First-principles data

Crystal	Symmetry	System	experiment	Method	Remark	Volume [Å³/atom]
CuPt-ordered Ga2AsSb	R3m	-	-	PET-MAD-S 1.6 (machine-learned potential)	-	26
ScInAuAl	Pmmm	-	-	TM	-	19
AuInTe4	C2/m	+1.5% biaxial strain in the (001) plane	-	DFT (r2SCAN)	-	31
LaBiO2Br2	P4mm	-	-	PET-OMAD-S (machine-learned potential)	doubtful: it relaxed to a cell whose proportions differ from the given one's by over 8%	22
Rb2PbCd2Se4	C2/m	-	-	DFT (PBEsol)	-	30
double perovskite Sr2AlTaO6	Fm-3m	-	-	r2SCAN+rVV10	-	12
AgZn2AlSe3S	Cm	-	-	DFT (PBEsol)	-	22
NbRuCu	P63/mmc	-	-	HISS+SOC	-	14
Ag5Cu	P-3m1	-	-	optPBE-vdW	-	17
BaCF	C2/m	(001) in-plane biaxial strain of +1.2%	-	BEEF-vdW	-	23
Ag3PO4	I-42m	-	Ag3PO4 (P-43n): volume = 13.68 Å³/atom (diffraction)	DFT (LDA)	-	13
Au2AsPO8	C2	[010] axis strained uniaxially by +1.2%	-	SCAN+rVV10	doubtful: it relaxed to a cell whose proportions differ from the given one's by over 8%	14
Ti3Ru2In3	P-62m	-	-	r2SCAN+D3(BJ)+SOC	-	17
WPdPt	Cmcm	-	-	DFT (r2SCAN)	-	15
Ca2Cd2ZnTe5	R3m	-	-	hybrid DFT (HSE06)	-	37
ZrFeRhGa	F-43m	at 9 gigapascals	-	DFT (r2SCAN)	-	14
CuInCl4	I-4	-	-	vdW-DF-cx	-	25
CdZnAl4O8	R3m	-	-	SevenNet-l3i5 (machine-learned potential)	-	10
boron monophosphide	P63/mmc	-	BP (F-43m): volume = 11.77 Å³/atom (diffraction)	GFN1-xTB (tight binding)	doubtful: it relaxed to a cell whose proportions differ from the given one's by over 8%	11
Ba3Y	Fm-3m	-	-	DFT (r2SCAN)	-	53
SrHfIrAl	F-43m	-	-	DFT (LDA)	-	18
TbCo2Si2	I4/mmm	-	volume = 14.82 Å³/atom (diffraction)	DFT (PBEsol)	-	14
Ti2V2Ir	I4/mmm	-	-	LAK	-	15
TaNb3S8	C2/m	-	-	vdW-DF3-opt2	-	19